Computed values

Within HSE06 hybrid DFT, rhombohedral B₅PAs₃Sb (space group R3m) (+1% biaxial strain parallel to (0001)) is found to have a calculated smallest direct gap of 2.134 eV.

Within SCC-DFTB+LJ (tight binding), triclinic C₂₂H₁₂N₂O₂S (space group P1̄) (at 3 GPa) is found to have a calculated smallest direct gap of 1.402 eV.

rhombohedral As₂SSe₂ (space group R3̄m) (at 4 GPa) was studied in rev-vdW-DF2 (remark: doubtful: the gap is so narrow that the bands may be crossed or inverted), where its calculated smallest direct gap equals 0.035 eV.

rhombohedral C₄Cl₃CoO₄Sn (space group R3) was studied in MGGAC, where its calculated smallest direct gap equals 3.434 eV.

Ga3N2Sb (space group R32) was studied in HSE12s, where its calculated smallest direct gap equals 1.950 eV and its hole mass (harmonic mean over directions) equals 1.791 m_e.

Within TPSS, monoclinic AlGa₄Sb₅ (space group Cm) is found to have a calculated smallest direct gap of 0.251 eV. When Al0.2Ga0.8Sb (alloy, F-43m) is measured, the band gap is 0.94 eV (300 K, cast ingot, p-type 8.6e17 to 2.8e18 cm-3, optical).

WS3 (space group Pbcn) (at 1 GPa) was studied in DD-r²SCANH, where its calculated smallest direct gap equals 1.264 eV.

Within r²SCAN0, monoclinic Cu2SiS3 (space group Cc) is found to have a calculated smallest direct gap of 3.595 eV. Experiment gives it a band gap of 2.56 eV (powder).

Within WC, monoclinic SnCaCs₂O₄ (space group P2/m) is found to have a calculated smallest direct gap of 2.046 eV.

monoclinic LuYCl₂Br₄ (space group C2) was studied in DFT-LDA, where its calculated smallest direct gap equals 3.943 eV.

orthorhombic CSe₂ (carbon diselenide) (space group Pbcn) was studied in HSE06+D3, where its calculated smallest direct gap equals 3.133 eV and its hole mass (harmonic mean over directions) equals 0.923 m_e.

Within HISS+SOC, monoclinic C₁₂H₈AgN₅O₃ (space group C2) (at 1.5 GPa) is found to have a calculated smallest direct gap of 3.616 eV.

Within GW (G₀W₀@r²SCAN), cubic MgSr₃O₄ (space group Pm3̄m) is found to have a calculated smallest direct gap of 4.030 eV.

Within M06-HF, orthorhombic MgB₄ (magnesium tetraboride) (space group Pnma) (+1.2% biaxial strain parallel to (100)) is found to have a calculated smallest direct gap of 4.556 eV.

orthorhombic Zn₃PbSe₃Te (space group Imm2) was studied in B3PW91, where its calculated smallest direct gap equals 2.096 eV.

Within r²SCAN50, rhombohedral AlAuS₂ (space group R3m) is found to have a calculated smallest direct gap of 4.931 eV and a median energy of the optical transitions of 9.246 eV.